First-principles data

zinc silver fluoride Zn2AgF5 (Cmcm, #63) by GGA-PBEsol -> arithmetic mean of the Voigt and Reuss shear moduli 18.74 GPa, E_Hill 51.82 GPa, max. Γ phonon freq. (computed cell) 454.8 cm⁻¹, Hill-averaged Poisson ratio 0.383, longitudinal acoustic velocity (polycrystalline average) 4.293 km/s, transverse acoustic velocity v_T in polycrystalline form 1.871 km/s
manganese gallium oxide MnGa2O4 (I-4, #82), neutral manganese vacancy (V(Mn)), calculated in a cell of 35 atoms by HISS -> calculated energy gap between occupied and unoccupied states 2.677 eV, total spin moment per cell 18 μB, max. atomic spin moment m_s 4.284 μB
magnesium zinc oxide MgZnO2 (I4_1/amd, #141), (001)-oriented surface, 6.4 Å thick film by GGA-PBEsol -> calculated VBM–CBM gap 1.28 eV; vs measured: Mg0.5Zn0.5O (alloy): band gap = 4.5 eV (film)
intermetallic FeZn2 (I4_1/amd, #141) by r²SCAN -> B_0 122 GPa
beryllium mercury zinc telluride Be2HgZn3Te6 (Cm, #8) by r²SCAN -> cell length a 15.94 Å, length of lattice vector b 4.238 Å, lattice parameter c 10.15 Å
Ge6TeSe5 (Cm), (010) surface, 5.9 Å film by PBE0@PBE -> IP 5.82 eV
Ge10SiC (Cm, #8), neutral native silicon interstitial (Si(i)), 36-atom supercell, referenced to the pure elements by AM05 (remark: doubtful: it includes the strain energy of another functional's geometry) -> ΔE_f 0.75 eV
Zr4AsN2S (P-6m2, #187), neutral native nitrogen interstitial (N(i)), calculated in a cell of 32 atoms by r²SCAN -> DOS within ~0.4 eV of E_F 0.376 states/eV per atom
Mo3WS6Te2 (P-6m2, #187), neutral native molybdenum interstitial (Mo(i)), calculated in a cell of 36 atoms by rVV10 (remark: doubtful: the moment doesn't fit the electron count, so bands are partly filled on this k-mesh) -> total spin moment per cell 0.508 μB, max. atomic spin moment m_s 0.136 μB
intermetallic ZrAuIn (P6_3mc, #186), (11-20)-oriented surface, 6.9 Å thick film by LDA (remark: doubtful: it includes the strain energy of another functional's geometry) -> surface energy γ 1.84 J m⁻²
titanium nickel silicide TiNiSi (P-62m, #189), (10-10)-oriented surface, 5.2 Å thick film by SevenNet-0 (machine-learned potential) -> surface energy γ 2.45 J m⁻²
barium copper oxide Ba2CuO4 (I4/mmm, #139), gold replacing copper (Au(Cu)), on 1 of 5 sublattice sites by r2SCAN+rVV10 -> DOS within ~0.4 eV of E_F 0.396 states/eV per atom
intermetallic NiCu2Al (R3m, #160), (11-20)-oriented surface, 3.9 Å thick film by r²SCAN -> DOS within ~0.2 eV of E_F 0.784 states/eV per atom
MgRh2Zn2 (P4/mbm), (100) surface, 3.4 Å film by r²SCAN -> DOS within ~0.2 eV of E_F 0.440 states/eV per atom
Fe2P2O7 (C2/m, #12) by GGA-PBEsol -> max. atomic spin moment m_s 3.370 μB
intermetallic Co3Pt13 (Amm2, #38), neutral cobalt vacancy (V(Co)) (next to 2 Co and 10 Pt), calculated in a cell of 32 atoms by r²SCAN -> avg. 1NN radial relaxation around the defect (+ outward, − inward) 0.001 Å, max. displacement of host atoms 0.119 Å
scandium indium oxide Sc3InO6 (R-3, #148), yttrium replacing scandium (Y(Sc)) (site 1 of 2), on 1 of 12 sublattice sites by MS2 (remark: doubtful: it includes the strain energy of another functional's geometry) -> substitution energy 0.30 eV
Ga6Te4SeS, neutral sulfur antisite on the tellurium site (S(Te)) (site 4 of 4) in a sheet, calculated in a cell of 60 atoms by r²SCAN (remark: doubtful) -> IP 5.58 eV
UAsTe (P4/nmm) by LDA -> volume 23.3 A^3/atom; vs measured: volume = 25.36 Å³/atom (diffraction)
barium bismuth oxide BaBi2O6 (Fddd, #70), (010)-oriented surface, 6.1 Å thick film by HSEsol -> calculated smallest valence-to-conduction band gap at the same k-point 2.837 eV; vs measured: bulk BaBi2O6 (P-31m): optical gap = 1.93 eV (diffuse reflectance)
intermetallic SrTiPt2Al (I-4m2, #119), mercury replacing aluminum (Hg(Al)), on 1 of 5 sublattice sites by PET-MAD-S 1.6 (machine-learned potential) -> substitution energy 1.37 eV
Mo2SSe2Te, bromine replacing sulfur (Br(S)) in a sheet, with 16.7% bromine by GGA-PBEsol -> calculated maximum bandgap in the neighbourhood of the Fermi energy 1.285 eV, calculated energy gap between occupied and unoccupied states 0.000 eV
intermetallic PdNi6 (I4/mmm, #139) by r²SCAN -> DOS within ~0.4 eV of E_F 1.196 states/eV per atom, spin polarisation near the Fermi level -74.09 %, max. atomic spin moment m_s 0.837 μB
calcium tin nitride Ca4Sn2N, (001)-oriented film, approximately 7 Å thick, indexed in the unit cell of the ordered structure by MS-PBEl -> E_vac − E_F 3.09 eV